| Formula | Space group | Case | Functional | Remark | Result | expt. |
|---|---|---|---|---|---|---|
| CrVO4-type PVO4 | Cmcm | spins alternating (001) planes | PBEsol | - | highest spin magnetic moment among all atomic sites 1.755 μ_B; energy relative to the solution obtained from ferromagnetic initial spins -36.45 meV per V atom | PVO4 (Cmcm): ordered moment = 0.8 μB (for V, 2 K, neutron powder diffraction) |
| barium vanadium osmium oxide (Ba<sub>4</sub>VOs<sub>2</sub>O<sub>12</sub>) | R-3m | - | r2SCAN | - | highest spin magnetic moment among all atomic sites 1.340 μ_B | - |
| iron cobalt silicide (FeCoSi) | Pnma | - | PBE | - | highest spin magnetic moment among all atomic sites 1.930 μ_B | - |
| chromium niobium sulfide (CrNbS<sub>4</sub>) | Cmmm | moments aligned ferromagnetically | HSE06 | - | highest spin magnetic moment among all atomic sites 2.889 μ_B | - |
| ScLaBiFeO<sub>6</sub> | R3 | (0001) plane strained biaxially by +2.4%, remaining dimensions unchanged | PBEsol | - | highest spin magnetic moment among all atomic sites 3.926 μ_B; E<sub>strain</sub> 15.49 meV/atom; ⟨σ<sub>∥</sub>⟩ (tension positive) 8.030 GPa | - |
| cesium potassium manganese oxide (CsK<sub>2</sub>Mn<sub>2</sub>O<sub>4</sub>) | Fddd | - | PBE+U | - | highest spin magnetic moment among all atomic sites 4.330 μ_B | - |
| BaMnSe2O7 | Ama2 | - | r2SCAN | - | highest spin magnetic moment among all atomic sites 3.910 μ_B | - |
| cadmium manganese telluride (CdMnTe<sub>2</sub>) | R3m | - | BLYP | not the ground state | highest spin magnetic moment among all atomic sites 4.299 μ_B | - |
| Eu-Fe-Al compound EuFe<sub>3</sub>Al<sub>2</sub> | P6/mmm | - | PBE+U | - | highest spin magnetic moment among all atomic sites 6.730 μ_B | - |
| BaCrSi<sub>2</sub>O<sub>7</sub> | Cmcm | - | r2SCAN | - | highest spin magnetic moment among all atomic sites 2.050 μ_B | - |
| barium europium iridium germanide (BaEu<sub>2</sub>Ir<sub>4</sub>Ge<sub>16</sub>) | I4/mmm | - | PBE+U | - | highest spin magnetic moment among all atomic sites 6.720 μ_B | - |
| manganese orthotellurate (Mn<sub>3</sub>TeO<sub>6</sub>) | R-3 | - | r2SCAN | not the ground state | highest spin magnetic moment among all atomic sites 4.540 μ_B | - |